Q: What does HSE06 give for Na₃Cu₂FeO₆ (space group C2/m, No. 12) (temperature: 300) (remark: without scattering by spins, k-mesh untested)?
A: The largest principal value of the lattice thermal conductivity tensor at 300 K (HSE06, phonon BTE) is 15.78 W m⁻¹ K⁻¹, the mean lattice contribution to the thermal conductivity at 300 K with all elements monoisotopic (Boltzmann equation, HSE06) is 12.51 W m⁻¹ K⁻¹, the a-axis lattice thermal conductivity at 300 K (BTE, HSE06) is 15.78 W m⁻¹ K⁻¹, the κ_ph,b (300 K, HSE06 BTE) is 13.55 W m⁻¹ K⁻¹ and the lattice thermal conductivity along the c axis at 300 K (BTE, HSE06) is 8.75 W m⁻¹ K⁻¹.

Q: What does HSE06 give for SbO₂F (space group Cc, No. 9) (temperature: 300)?
A: The largest principal value of the lattice thermal conductivity tensor at 300 K (HSE06, phonon BTE) is 14.82 W m⁻¹ K⁻¹, the mean lattice contribution to the thermal conductivity at 300 K with all elements monoisotopic (Boltzmann equation, HSE06) is 10.44 W m⁻¹ K⁻¹, the 4ph share of the total scattering rate of heat-carrying phonons at 300 K (HSE06 phonon BTE) is 5.0 %, the phonon mean free path at 50% cumulative lattice thermal conductivity at 300 K (BTE, HSE06) is 36.3 nm, the a-axis lattice thermal conductivity at 300 K (BTE, HSE06) is 11.39 W m⁻¹ K⁻¹ and the κ_ph,b (300 K, HSE06 BTE) is 7.71 W m⁻¹ K⁻¹.

Q: What does HSE06 give for chalcopyrite magnesium germanium arsenide (temperature: 300)?
A: The largest principal value of the lattice thermal conductivity tensor at 300 K (HSE06, phonon BTE) is 17.16 W m⁻¹ K⁻¹, the mean lattice contribution to the thermal conductivity at 300 K with all elements monoisotopic (Boltzmann equation, HSE06) is 16.13 W m⁻¹ K⁻¹, the 4ph share of the total scattering rate of heat-carrying phonons at 300 K (HSE06 phonon BTE) is 9.7 %, the phonon mean free path at 50% cumulative lattice thermal conductivity at 300 K (BTE, HSE06) is 176.2 nm, the a-axis lattice thermal conductivity at 300 K (BTE, HSE06) is 15.05 W m⁻¹ K⁻¹ and the κ_ph,b (300 K, HSE06 BTE) is 15.05 W m⁻¹ K⁻¹.

Task: estimate the HSE06 result for AlSb (aluminum antimonide) (space group F4̄3m, No. 216).
Answer: largest principal value of the lattice thermal conductivity tensor at 300 K (HSE06, phonon BTE) 60.69 W m⁻¹ K⁻¹

Task: estimate the HSE06 result for Ba3Ca2Si2N6 (space group C2/c).
Answer: largest principal value of the lattice thermal conductivity tensor at 300 K (HSE06, phonon BTE) 2.76 W m⁻¹ K⁻¹

Task: estimate the HSE06 result for lithiowodginite (LiTa₃O₈).
Answer: largest principal value of the lattice thermal conductivity tensor at 300 K (HSE06, phonon BTE) 3.36 W m⁻¹ K⁻¹

Task: estimate the HSE06 result for ordered Mg₀.₈Hg₀.₂S (space group R3m, No. 160).
Answer: largest principal value of the lattice thermal conductivity tensor at 300 K (HSE06, phonon BTE) 10.86 W m⁻¹ K⁻¹

Q: What does HSE06 give for NaCl-type strontium oxide (temperature: 300)?
A: The largest principal value of the lattice thermal conductivity tensor at 300 K (HSE06, phonon BTE) is 11.65 W m⁻¹ K⁻¹, the mean lattice contribution to the thermal conductivity at 300 K with all elements monoisotopic (Boltzmann equation, HSE06) is 11.68 W m⁻¹ K⁻¹, the 4ph share of the total scattering rate of heat-carrying phonons at 300 K (HSE06 phonon BTE) is 12.4 %, the phonon mean free path at 50% cumulative lattice thermal conductivity at 300 K (BTE, HSE06) is 70.3 nm, the a-axis lattice thermal conductivity at 300 K (BTE, HSE06) is 11.65 W m⁻¹ K⁻¹ and the κ_ph,b (300 K, HSE06 BTE) is 11.65 W m⁻¹ K⁻¹.
In experiments on it, the thermal conductivity is 10 W/(m K) (300 K).

Q: What does HSE06 give for BeHgSi₂As₄ (space group I4̄, No. 82) (temperature: 300)?
A: The largest principal value of the lattice thermal conductivity tensor at 300 K (HSE06, phonon BTE) is 11.43 W m⁻¹ K⁻¹, the mean lattice contribution to the thermal conductivity at 300 K with all elements monoisotopic (Boltzmann equation, HSE06) is 10.78 W m⁻¹ K⁻¹, the 4ph share of the total scattering rate of heat-carrying phonons at 300 K (HSE06 phonon BTE) is 12.8 %, the phonon mean free path at 50% cumulative lattice thermal conductivity at 300 K (BTE, HSE06) is 260.9 nm, the a-axis lattice thermal conductivity at 300 K (BTE, HSE06) is 11.43 W m⁻¹ K⁻¹ and the κ_ph,b (300 K, HSE06 BTE) is 11.43 W m⁻¹ K⁻¹.

Q: What does HSE06 give for CdZn3Au2Ga2S8 (space group P1)?
A: The largest principal value of the lattice thermal conductivity tensor at 300 K (HSE06, phonon BTE) is 0.44 W m⁻¹ K⁻¹.

Q: What does HSE06 give for Ca₄Nb₂O₉ (space group P3̄c1, No. 165)?
A: The largest principal value of the lattice thermal conductivity tensor at 300 K (HSE06, phonon BTE) is 4.58 W m⁻¹ K⁻¹.

Task: estimate the HSE06 result for AgIn2SbTe2 (space group I-4m2).
Answer: largest principal value of the lattice thermal conductivity tensor at 300 K (HSE06, phonon BTE) 3.59 W m⁻¹ K⁻¹

Task: estimate the HSE06 result for Cu₃MgFe₂O₈ (space group C2/m, No. 12) (temperature: 300) (remark: without scattering by spins).
Answer: largest principal value of the lattice thermal conductivity tensor at 300 K (HSE06, phonon BTE) 27.32 W m⁻¹ K⁻¹, mean lattice contribution to the thermal conductivity at 300 K with all elements monoisotopic (Boltzmann equation, HSE06) 24.85 W m⁻¹ K⁻¹, a-axis lattice thermal conductivity at 300 K (BTE, HSE06) 22.32 W m⁻¹ K⁻¹, κ_ph,b (300 K, HSE06 BTE) 27.32 W m⁻¹ K⁻¹ and lattice thermal conductivity along the c axis at 300 K (BTE, HSE06) 24.99 W m⁻¹ K⁻¹

Q: What does HSE06 give for weberite lead antimonate (space group Ima2, No. 46)?
A: The largest principal value of the lattice thermal conductivity tensor at 300 K (HSE06, phonon BTE) is 1.94 W m⁻¹ K⁻¹.

Task: estimate the HSE06 result for Mg₂SnGeP₄ (space group I4̄, No. 82) (temperature: 300).
Answer: largest principal value of the lattice thermal conductivity tensor at 300 K (HSE06, phonon BTE) 20.08 W m⁻¹ K⁻¹, mean lattice contribution to the thermal conductivity at 300 K with all elements monoisotopic (Boltzmann equation, HSE06) 19.93 W m⁻¹ K⁻¹, 4ph share of the total scattering rate of heat-carrying phonons at 300 K (HSE06 phonon BTE) 6.3 %, phonon mean free path at 50% cumulative lattice thermal conductivity at 300 K (BTE, HSE06) 219.4 nm, a-axis lattice thermal conductivity at 300 K (BTE, HSE06) 18.27 W m⁻¹ K⁻¹ and κ_ph,b (300 K, HSE06 BTE) 18.27 W m⁻¹ K⁻¹

Q: What does HSE06 give for monteponite (cadmium oxide) (temperature: 300)?
A: The largest principal value of the lattice thermal conductivity tensor at 300 K (HSE06, phonon BTE) is 9.77 W m⁻¹ K⁻¹, the mean lattice contribution to the thermal conductivity at 300 K with all elements monoisotopic (Boltzmann equation, HSE06) is 9.88 W m⁻¹ K⁻¹, the 4ph share of the total scattering rate of heat-carrying phonons at 300 K (HSE06 phonon BTE) is 23.3 %, the phonon mean free path at 50% cumulative lattice thermal conductivity at 300 K (BTE, HSE06) is 53.3 nm, the a-axis lattice thermal conductivity at 300 K (BTE, HSE06) is 9.77 W m⁻¹ K⁻¹ and the κ_ph,b (300 K, HSE06 BTE) is 9.77 W m⁻¹ K⁻¹.